formula; space group; case; theory; remark; result; measured
orthorhombic strontium selenite (100); Pnma; d_slab = 6.2 Å; MACE-MPA-0+D3(BJ) (machine-learned potential); -; surface energy 0.4 J/m2; -
B1 indium monophosphide; -; -; BLYP; -; average DOS within approximately ±0.4 eV of the Fermi level 0.536 states/eV per atom; -
monoclinic tin dichloride; C2/m; ultrathin sheet, 2 layers thick; rVV10; doubtful: the cells may differ in a second way, such as a distortion that only some of them made, so their differences needn't come from the stated change; valence band maximum below the vacuum level 6.7 eV; SnCl2 (Pnma): ionisation energy = 6.6 eV (film, UPS)
orthorhombic Cd2OSe (100); Cmc2_1; d_slab = 5.6 Å; DFT-PBEsol; -; valence band maximum below the vacuum level 5.4 eV; -
hexagonal Co2Cu3Ti3; P-62m; point defect Au_Cu, substituted fraction x = 1/9; r²SCAN+SOC; -; average DOS within approximately ±0.4 eV of the Fermi level 0.623 states/eV per atom; -
nickel(IV) oxide; -; point defect F_O in a sheet, substituted fraction x = 1/24; DFT-r2SCAN; -; energy of substitution -0.9 eV; -
perovskite ytterbium orthochromite; -; point defect N_O (5-fold site), substituted fraction x = 1/24; DFT-HSE06; "doubtful; 4f levels left out"; computed widest DOS gap near the Fermi level EF 1.875 eV; -
tetragonal Au4Pd2Sr; I4/mmm; -; DFT-r2SCAN; -; "unit-cell edge length a 7.029 Å; lattice parameter c 5.433 Å; D_calc 13.46 g/cm^3; mean nearest-neighbour distance 2.794 Å; shortest interatomic contact 2.716 Å"; -